Computed values

ThPt2B2C in I4/mmm by r²SCAN => volumetric mass density 13.63 g/cm³, energy relative to competing phases 33 meV/atom, cohesive energy per atom 6.93 eV/atom, D(E_F) 0.43 per eV per atom
trigonal SrIn2AsP in P-3m1 by G0W0 with spin-orbit coupling => calculated band gap E_g 0.7 eV
Hf4B2N3 in P-3m1 by r²SCAN => shear modulus G 197 GPa, Young's modulus (Y) 475 GPa
tetragonal Be6GeO8 in P-42m by r²SCAN => magnetization M 0.0 μB/atom
cubic Li4SiSb3 in Im-3m, (110) facet by r²SCAN => vacuum work function 3.7 eV
monoclinic LiAgSe2 in P21/c, (120) facet by r²SCAN+rVV10 => surface energy 0.4 J/m^2
monoclinic K2Na2InAl3Bi4Sb12 in Pm by HSE06 => calculated band gap E_g 0.7 eV
Mo2Te3Se in P63/mmc by r²SCAN+rVV10 => shear modulus G 29 GPa, Young's modulus (Y) 71 GPa
cubic CaB6 in Pm-3m by r²SCAN => calculated band gap E_g 0.0 eV [lab value: band gap 1.15 eV (cubic hexaboride, single crystal, ARPES combined with RIXS and x-ray absorption)]
tetragonal Cd3InS4 in I-42m by PBEsol => magnetization M 0.0 μB/atom
orthorhombic Cu3TaSe2S2 in Cmm2, temperature: 600, bands: hse06, carriers: holes, doping: 19 by strained cells' stresses (r²SCAN) => longitudinal (P-wave) modulus fed into AMSET 75 GPa
PbZnTe2 in R3m by HSE06 => calculated band gap E_g 1.3 eV
hexagonal ordered ScSe0.5S0.5 in P63/mmc by r²SCAN => shear modulus G 58 GPa, Young's modulus (Y) 146 GPa
tetragonal Be2PH in I-42d by r²SCAN => E_form 0.1 eV/atom
Li3LuAt6 in C2/m by r²SCAN+rVV10 => cell volume per atom 35 A^3/atom
Y3InTe6 in C2/m by r²SCAN => E_form -1.3 eV/atom